First-principles data

| Crystal | Space group | Case | Method | Result | expt. |
|---|---|---|---|---|---|
| C15 HfNi2 | Fd-3m | Pt substituting for Ni, 1 in 16 | PBE | lattice parameter a 6.961 Å; mean dopant–neighbour distance over the 6 closest atoms 2.534 Å; volume change per atom 1.732 % | - |
| ordered Sc$_{0.75}$Al$_{0.25}$N | I4/mmm | substitutional O on the N site (O$_{\mathrm{N}}$) (next to 1 Al and 5 Sc), site fraction 1/16 | PBE | lattice parameter a 4.443 Å; cell length c 8.792 Å; mean dopant–neighbour distance over the 6 closest atoms 2.258 Å; volume change per atom -0.351 % | - |
| corundum V$_2$O$_3$ | - | - | PBEsol | lattice parameter a 4.774 Å; cell length c 14.23 Å | a = 4.942, c = 14.016 Å (diffraction) |
| VTa$_2$C$_3$ | I4/mmm | substitutional Sc on the Ta site (Sc$_{\mathrm{Ta}}$), 10% Sc doping | r²SCAN | lattice parameter a 3.106 Å; cell length c 13.23 Å; mean dopant–neighbour distance over the 6 closest atoms 2.239 Å; volume change per atom 0.528 % | - |
| MoSnS$_4$ | Cm | - | PBE+D3(BJ) | lattice parameter a 11.38 Å; unit-cell parameter b 3.354 Å; cell length c 6.242 Å; mass density 4.864 g/cm^3; ⟨d$_{NN}$⟩ 2.440 Å; cell angle beta (conventional cell) 100.6 deg | - |
| ZnPb$_2$O$_3$ | P4mm | - | rev-vdW-DF2 | lattice parameter a 4.007 Å; cell length c 13.41 Å | - |
| fluorite CaF$_2$ | - | - | PBEsol | lattice parameter a 5.419 Å; mass density 3.258 g/cm^3; ⟨d$_{NN}$⟩ 2.347 Å; mean interatomic distance between calcium and its 8 nearest neighbouring atoms 2.347 Å | a = 5.463 Å (fluorite type), density = 3.19 g/cm³ (298 K, Eu-activated) |
| tetragonal InTlSe$_2$ | - | - | r²SCAN | lattice parameter a 8.177 Å; cell length c 6.905 Å; mass density 6.864 g/cm^3; ⟨d$_{NN}$⟩ 2.831 Å; mean interatomic distance between indium and its 4 nearest neighbouring atoms 2.624 Å | a = 8.064, c = 6.833 Å (diffraction), density = 7.18 g/cm³ (tetragonal, single crystal, 293 K) |
| ordered LuTa$_{0.5}$Nb$_{0.5}$O$_4$ | P2 | substitutional P on the O site (P$_{\mathrm{O}}$) (site 2 of 4), site fraction 1/16 | PBE | lattice parameter a 5.112 Å; unit-cell parameter b 6.050 Å; cell length c 5.504 Å; d$_{avg}$ (doped site to nearest atom) 2.485 Å; volume change per atom 13.62 % | - |
| tetragonal PtS | - | substitutional Fe on the Pt site (Fe$_{\mathrm{Pt}}$), site fraction 1/16 | r²SCAN | lattice parameter a 3.492 Å; cell length c 6.105 Å; mean dopant–neighbour distance over the 4 closest atoms 2.286 Å; volume change per atom -0.341 % | - |
| tetragonal CsAuCl3 | I4/mmm | - | PBE | lattice parameter a 7.623 Å; cell length c 11.29 Å | a = 7.495, c = 10.88 Å (tetragonal distorted perovskite, powder X-ray diffraction) |
| α-SnO | P4/nmm | In substituting for Sn, 1 in 16 | r2SCAN+rVV10 | lattice parameter a 3.773 Å; cell length c 4.738 Å; mean dopant–neighbour distance over the 4 closest atoms 2.316 Å; volume change per atom -1.541 % | - |
| GeSi$_2$N$_4$ | P2$_1$/m | substitutional Al on the Ge site (Al$_{\mathrm{Ge}}$), site fraction 1/4 | PBEsol | lattice parameter a 7.739 Å; unit-cell parameter b 2.960 Å; cell length c 7.812 Å; mean dopant–neighbour distance over the 4 closest atoms 1.839 Å; volume change per atom 0.268 % | - |
| CuLiHBr | R3m | - | PBE | lattice parameter a 3.773 Å; cell length c 16.80 Å; mass density 3.640 g/cm^3; ⟨d$_{NN}$⟩ 1.957 Å; minimum nearest-neighbour distance 1.556 Å | - |
| ordered Mg$_{0.375}$Zn$_{0.625}$O | Cm | - | r²SCAN | lattice parameter a 10.32 Å; unit-cell parameter b 6.504 Å; cell length c 5.632 Å | - |
| ordered In$_{0.25}$Ga$_{0.25}$Al$_{0.5}$N | P$\bar{4}$2m | substitutional Ge on the Ga site (Ge$_{\mathrm{Ga}}$), +1% (001) epitaxial strain, dopant fraction 1/4 | PBEsol | lattice parameter a 4.607 Å; cell length c 4.515 Å; mean dopant–neighbour distance over the 4 closest atoms 1.916 Å; volume change per atom 0.518 % | - |
| FeSc$_6$Sb$_2$ | P$\bar{6}$2m | - | PBEsol | lattice parameter a 7.547 Å; cell length c 3.839 Å; mass density 4.991 g/cm^3; ⟨d$_{NN}$⟩ 2.795 Å; mean interatomic distance between scandium and its 2 nearest neighbouring atoms 2.789 Å | a = 7.587, c = 3.937 Å (diffraction) |
| ordered Cd$_{0.5}$Hg$_{0.5}$Te | Cm | - | PBEsol | lattice parameter a 15.25 Å; unit-cell parameter b 4.601 Å; cell length c 12.99 Å | - |
| HfCoNiSi2 | C2/m | Au substituting for Co, 1 in 6 | PBEsol | lattice parameter a 10.38 Å; unit-cell parameter b 3.723 Å; cell length c 7.436 Å; mean dopant–neighbour distance over the 4 closest atoms 2.393 Å; volume change per atom 2.380 % | - |
| HgTe | F$\bar{4}$3m | - | PBE | lattice parameter a 6.657 Å | a = 6.46 Å (sphalerite, 298 K) |
| MgCaAsI | Pmm2 | - | PBEsol | lattice parameter a 4.496 Å; unit-cell parameter b 4.714 Å; cell length c 6.753 Å | - |
| Bi$_3$AgNa$_2$S$_6$ | P$\bar{1}$ | substitutional Sb on the Bi site (Sb$_{\mathrm{Bi}}$) (site 2 of 2), site fraction 1/6 | PBE | lattice parameter a 4.040 Å; unit-cell parameter b 7.120 Å; cell length c 10.66 Å; mean dopant–neighbour distance over the 6 closest atoms 2.792 Å; volume change per atom -0.737 % | - |
| GeFe$_2$O$_4$ | I4$_1$/amd | - | PBEsol | lattice parameter a 5.898 Å; cell length c 8.344 Å | - |
| Sb$_2$Se$_2$Te | - | substitutional Cl on the Te site (Cl$_{\mathrm{Te}}$) in a sheet, +1.5% in-plane biaxial strain, 1 in 7 substituted | PBE | lattice parameter a 4.209 Å; thickness t measured between outermost atomic centres 6.891 Å; mean dopant–neighbour distance over the 3 closest atoms 2.964 Å; change in the in-plane area per atom 0.000 % | - |
| B20 RuGe | P2$_1$3 | substitutional As on the Ge site (As$_{\mathrm{Ge}}$), site fraction 1/16 | PBEsol | lattice parameter a 4.836 Å; mean dopant–neighbour distance over the 13 closest atoms 2.794 Å; volume change per atom 0.305 % | - |
| Al$_2$Ni | I4/mmm | substitutional Ge on the Al site (Ge$_{\mathrm{Al}}$), site fraction 1/18 | PBEsol | lattice parameter a 3.143 Å; cell length c 8.025 Å; mean dopant–neighbour distance over the 10 closest atoms 2.639 Å; volume change per atom 0.627 % | - |
| Zn$_5$MgS$_3$Te$_3$ | Pm | - | r²SCAN | lattice parameter a 7.125 Å; unit-cell parameter b 4.114 Å; cell length c 9.995 Å | - |
| HfPt2Se3Te3 | P3m1 | Sn substituting for Hf, 1 in 4 | PBE+D3(BJ) | lattice parameter a 3.886 Å; cell length c 16.15 Å; mean dopant–neighbour distance over the 6 closest atoms 2.954 Å; volume change per atom 0.719 % | - |
| Ti$_2$CN | Pmmn | substitutional Pb on the Ti site (Pb$_{\mathrm{Ti}}$) (next to 2 C and 4 N), 12.5% Pb doping | r²SCAN | lattice parameter a 3.092 Å; unit-cell parameter b 4.359 Å; cell length c 6.269 Å; mean dopant–neighbour distance over the 6 closest atoms 2.308 Å; volume change per atom 7.862 % | - |
| ordered Si$_{0.5}$Ge$_{0.5}$ | P$\bar{3}$m1 | substitutional Ga on the Si site (Ga$_{\mathrm{Si}}$) (next to 4 Si), 25% Ga doping, -1.2% biaxial strain in the (0001) plane | PBEsol | lattice parameter a 3.869 Å | - |
| SnHfSe$_4$ | C2/m | - | PBE+D3(BJ) | lattice parameter a 13.95 Å; unit-cell parameter b 3.771 Å; cell length c 13.16 Å; mass density 6.736 g/cm^3; ⟨d$_{NN}$⟩ 2.672 Å; cell angle beta (conventional cell) 119.1 deg | - |
| GeSb2Te4 | R3m | - | rev-vdW-DF2 | lattice parameter a 4.281 Å; cell length c 41.26 Å; mass density 6.286 g/cm^3; ⟨d$_{NN}$⟩ 2.992 Å; average interlayer spacing 13.75 Å | GeSb2Te4 (stable, layered, R-3m): density = 6.467 g/cm³ (calculated from lattice parameters) |